DFT results

## NiFe3Mn4 in P-4m2, no. 115
OFR2 results
remark: doubtful: it includes the strain energy of another functional's geometry
formation energy: -0.03 eV/atom

## C22H24S2 in P-1, at 2 GPa
optB88-vdW results
mean electron effective mass: 4.73 m_e

## Ti3Al (trititanium aluminide) in P6_3/mmc, no. 194, biaxial ε∥ = +2.4%, (10-10) plane
HSE06 results
energy relative to the unstrained cell: 12.30 meV/atom
mean in-plane stress, positive in tension: 5.309 GPa

## Zn2Hg2SeTe3 in P3m1, no. 156
PBE0 results
calculated band gap: 0.96 eV

## MnP-type palladium monosilicide
PBEsol results
elastic Debye temperature: 408.4 K

## V2Hf2SSe7 in P3m1, no. 156
r2SCAN+D3(BJ) results
density of states within about 0.4 eV of the Fermi level: 0.233 states/eV per atom
spin polarisation near the Fermi level: 43.36 %
largest spin moment on one atom: 1.282 μB

## InIrS4 in P2/m, no. 10
r2SCAN results
hole mass (harmonic mean over directions): 0.702 m_e
shear modulus (Hill average): 40.43 GPa
Young's modulus (Hill average): 101.9 GPa
Poisson's ratio (Hill average): 0.261
longitudinal speed of sound in a polycrystal: 4.494 km/s

## lonsdaleite elemental silicon
HSE06 results
calculated band gap: 1.00 eV
measured: band gap = 1.2 eV (4-layer polytype, optical transmission)

## Co2YSb2 in I4/mmm, no. 139
PET-OMat-S (machine-learned potential) results
lowest optical phonon at the zone centre (negative if imaginary): 52.43 cm⁻¹

## NbCs2O3F in I4mm, no. 107, using the Rb2NbO3F cell parameters
PBEsol results
remark: doubtful
mean electron effective mass: 0.42 m_e

## Zn2PdLiTi8 in I4/mmm, no. 139
r2SCAN results
formation energy: -0.18 eV/atom

## Li7Rh in Fm-3m, no. 225, +1.12% shear deformation between [001] and [110]
HSE12s results
calculated band gap: 0.00 eV